Q: What does vdW-DF-cx give for TiV3O6 (space group R3)?
A: The net magnetization is 0.14 μB per atom.

Q: What does DFT (PBEsol) give for an atomically thin sheet of Sn2VSe6?
A: The net magnetization is 0.10 μB per atom.

Q: What does TPSS give for MnAu3 (space group Cmmm) (remark: not the ground state)?
A: The net magnetization is 1.08 μB per atom.

Task: estimate the DFT (r2SCAN) result for Mg2NiNb2O8 (space group C2/c).
Answer: net magnetization 0.15 μB per atom

Task: estimate the RPBE result for FeGa2 (space group P4/mmm).
Answer: net magnetization 0.71 μB per atom

Q: What does rev-vdW-DF2 give for MoVTe4 (space group P-6m2) ((0001)-plane biaxial strain: -1.5%)?
A: The net magnetization is 0.15 μB per atom.

Task: estimate the DFT (PBEsol) result for Ru3Ir2Co (space group P-3m1) (+0.75% uniaxial strain along [0001]).
Answer: net magnetization 0.21 μB per atom

Task: estimate the DFT (PBEsol) result for In2Os2O7 (space group Fd-3m).
Answer: net magnetization 0.15 μB per atom

Task: estimate the DFT (r2SCAN) result for PdNi (space group R-3m) (+2% biaxial strain in the (0001) plane, other dimensions held).
Answer: net magnetization 0.59 μB per atom

Q: What does revTPSS give for CrTiCN (space group Cm) ((001)-plane biaxial strain: +2.4%)?
A: The net magnetization is 0.00 μB per atom.

Q: What does DFT (r2SCAN) give for L10 NiFe (space group P4/mmm)?
A: The net magnetization is 1.76 μB per atom.
Experiment gives Fe0.5Ni0.5 (alloy, Fm-3m) a saturation moment per atom of 1.65 μB (magnetisation).

Task: estimate the DFT (PBEsol) result for MnTiO3-II ((0001)-plane biaxial strain: -1.5%).
Answer: net magnetization 0.00 μB per atom

Task: estimate the DFT-LDA result for Sr3Fe2O6 (space group I4/mmm).
Answer: net magnetization 0.63 μB per atom

Q: What does DFT (PBE) give for Ru2PtAgAl2 (space group P4mm)?
A: The net magnetization is 0.28 μB per atom.

Q: What does RPBE give for VMoN2 (space group P4/mmm) (on the lattice of TiMoN2) (remark: doubtful)?
A: The net magnetization is 0.18 μB per atom.

Task: estimate the DFT (r2SCAN) result for Ti5Cr2N7 (space group C2/m) (C2/m chemical order, 33% hetero-pairs).
Answer: net magnetization 0.31 μB per atom